WC predicts that rock-salt InSe (space group Fm-3m) has an atomic volume of 25 Å³ per atom.
In experiments on La2O2S (P-3m1), the volume is 19.70 Å³/atom (diffraction). PET-OMat-S+D3(BJ) (machine-learned potential) gives hexagonal lanthanum oxysulphide (space group P-3m1) an atomic volume of 19 Å³ per atom.